Computed values

At the HSE06+D3 level, In2 Se4 Zn1 in R3m, rhombohedral (under biaxial strain of +2% in the (0001) plane) shows a computed smallest direct gap of 0.767 eV, an energy relative to the unstrained cell of 6.777 meV/atom and a mean in-plane stress, positive in tension of 2.088 GPa. In experiments on unstrained In2 Se4 Zn1 (phase not stated), the smallest direct gap is 2.0 eV.
According to HSE06 hybrid DFT, O3 Te1 in R-3c, rhombohedral (sheared by +4.5% between the [1-100] and [11-20] axes) has a computed smallest direct gap of 2.973 eV, an energy relative to the unstrained cell of 9.623 meV/atom and a shear stress of 5.934 GPa.
At the r²SCAN+D3(BJ) level, Ge2 H6 O2 S1 in Cmcm, orthorhombic (-0.75% [010] uniaxial strain) shows a computed smallest direct gap of 3.504 eV.
According to HSE06 hybrid DFT, As1 B3 In1 P3 in Cm, monoclinic (at 4 gigapascals) (remark: doubtful) has a computed smallest direct gap of 0.852 eV.
At the LAK level, Na2 Se4 Sn1 Sr1 in I-42m, tetragonal shows a computed smallest direct gap of 2.789 eV.
At the HSE06+D3 level, S2 Se2 Te2 W3 in P3m1, trigonal (at 1.5 gigapascals) shows a computed smallest direct gap of 2.026 eV and a hole mass (harmonic mean over directions) of 0.872 m_e.
According to HSE06 hybrid DFT, Na4 P2 Zn1 in R-3m, rhombohedral (lattice parameters set to Na4ZnAs2 values) has a computed smallest direct gap of 1.526 eV.
At the HSE06 hybrid DFT level, tetragonal Cu2CdGeSe4 (-1.2% [110] uniaxial strain) shows a computed smallest direct gap of 0.884 eV. Experimentally, unstrained Cu2CdGeSe4 (tetragonal stannite, I-42m) has a band gap of 1.2 eV (single crystal, 300 K, optical absorption).